{"compound": "Cl2 K5 P1 S4", "space_group": "Amm2, #38", "system": "on the lattice of Ag5PS4Cl2", "method": "GGA-PBE", "calculated lowest direct band-gap energy E_dir [eV]": 2.637}
{"compound": "rock-salt AgCl", "space_group": "Fm-3m", "system": "at 2 GPa", "experiment": "AgCl (face centered cubic, Fm-3m) at ambient pressure: melting point = 455 °C", "method": "r2SCAN meta-GGA", "hole effective mass (harmonic mean over directions) [m0]": 0.679, "temperature of fusion (T_fus) [K]": 667.5}
{"compound": "As2 F11 I2", "space_group": "C2, #5", "method": "rev-vdW-DF2", "formation energy per atom [eV/atom]": -1.79}
{"compound": "rock-salt zirconium mononitride", "space_group": "Fm-3m, #225", "experiment": "volume = 11.99 Å³/atom (diffraction)", "method": "r2SCAN meta-GGA", "cell volume per atom [A^3/atom]": 12.1}
{"compound": "TaWC2", "space_group": "R-3m", "system": "-4.5% biaxial strain in the (10-10) plane", "method": "rSCAN", "calculated band-gap energy [eV]": 0.00}
{"compound": "gamma-GaSe", "space_group": "R3m", "system": "-1.2% biaxial strain in the (0001) plane", "experiment": "unstrained GaSe (R3m): band gap = 2.0 eV", "method": "HSE06@PBE", "calculated lowest direct band-gap energy E_dir [eV]": 2.026}
{"compound": "Cl2 In1 Te2 Y1", "system": "free-standing 2D crystal, +4.8% biaxial strain in its plane", "method": "GGA-PBE", "remark": "doubtful", "valence band maximum below the vacuum level [eV]": 5.93}
{"compound": "α-gallium(III) nitride", "experiment": "band gap = 3.5 eV (bulk)", "method": "r2SCAN meta-GGA", "calculated band-gap energy [eV]": 2.36}